CSi3 in Cm; rSCAN; density of states within about 0.4 eV of the Fermi level 0.184 states/eV per atom
BiSb3SeTe5 in Cm; HSEsol; theoretical widest gap near the Fermi level 0.386 eV; theoretical gap between filled and empty levels 0.386 eV
C14 HfAl2 in P63/mmc, neutral B interstitial, supercell size: 36 atoms; DFT-r2SCAN; density of states within about 0.4 eV of the Fermi level 0.325 states/eV per atom
Cu, (001) thin film, ≈7 Å thick, Cu → Co substitution at the outermost Cu sites; DFT-PBEsol; mean distance to the nearest neighbour 2.485 Å; height between the outermost atoms 5.254 Å; distance from a replaced site to the nearest atom of the rest of the film 2.485 Å
In4As2NSb in Pm; PET-MAD-S 1.6 (machine-learned potential); shear modulus (Hill average) 26.38 GPa; Young's modulus (Hill average) 69.23 GPa; highest zone-centre vibration of the computed cell 474.3 cm⁻¹
SnGe7Si2 in Cm, As substituting for Ge (site 4 of 7), 1 in 21; DFT-r2SCAN; density of states within about 0.4 eV of the Fermi level 0.141 states/eV per atom
CsKPbO3 in P21/m; DFT (LDA) (remark: doubtful: it includes the strain energy of another functional's geometry); energy of formation -1.54 eV per atom
Al3V3C4O4 in Pm, F-for-O substitution (next to 3 V), 25% F substitution; DFT-PBEsol; density of states within about 0.4 eV of the Fermi level 0.350 states/eV per atom; spin polarisation near the Fermi level 59.38 %; net spin moment of the cell 3.158 μB; largest spin moment on one atom 1.681 μB
InAlAs2 in R3m, Sn substituting for Al (site 2 of 2), 1 in 8; DFT-PBEsol (remark: doubtful); lattice constant c 40.92 Å
Hf5C2N3 in C2/m, B substituting for N (site 1 of 2), 1 in 9; DFT-r2SCAN; density of states within about 0.4 eV of the Fermi level 0.206 states/eV per atom
Te2GeO6 in P21/c, (010) face, 6.9 Å slab; HSE06@PBE; theoretical smallest direct gap 3.775 eV
Sc2InYN4 in Cmmm; DFT-PBE; volume 12.8 Å³ per atom
AlNb2 in P63/mmc; DFT-PBEsol; lattice constant a 4.634 Å; lattice constant c 5.421 Å; density 7.011 g/cm³; mean distance to the nearest neighbour 2.687 Å; shortest distance between two atoms 2.675 Å [expt.: AlNb2 (P42/mnm): density = 6.87 g/cm³]
Ge2BiSbTe5 in Cm; DFT-PBEsol; volume 30.5 Å³ per atom
HfCoNiSi2 in C2/m, (010) face, 7.4 Å slab; DFT-PBEsol; density of states within about 0.2 eV of the Fermi level 0.998 states/eV per atom
HgZn2SeTe2 in P3m1, (11-20) surface, 8.6 Å film; PW91; theoretical smallest direct gap 1.293 eV
TlPbI3 in Cmcm; DFT-r2SCAN; lattice constant a 4.663 Å; lattice constant b 15.29 Å; lattice constant c 11.89 Å [expt.: a = 4.622, b = 14.871, c = 11.814 Å (295 K, powder X-ray diffraction, on the paper's own axes)]
MoSi3C4 in P3m1, (11-20) face, 7.7 Å slab; r²SCAN+rVV10 (remark: doubtful: it includes the strain energy of another functional's geometry); surface energy 2.71 J/m²
Al4Zr2C5 in R-3m, neutral antisite Al on the Zr sublattice, 44-atom supercell, elemental reference states; DFT-PBEsol; defect formation energy 3.63 eV
Hf3ZrN4 in Pm-3m; AM05; density of states within about 0.4 eV of the Fermi level 0.291 states/eV per atom
C54 TiSi2 in Fddd; DFT-r2SCAN; density of states within about 0.4 eV of the Fermi level 0.332 states/eV per atom
Ti3Co3Si2Ge in P-6; PET-OMat-S (machine-learned potential); transverse speed of sound in a polycrystal 3.744 km/s; elastic Debye temperature 525.4 K
CaCo2P2 in I4/mmm, (100) face, 5.7 Å slab; DFT-r2SCAN (remark: doubtful: it includes the strain energy of another functional's geometry); surface energy 1.55 J/m²
ordered Hf0.5Zr0.5N in Pmmn, (100) face, 9.4 Å slab; DFT-PBEsol; mean distance to the nearest neighbour 2.169 Å; distance between the film's outermost nuclei 7.830 Å; shortest distance between two atoms 2.062 Å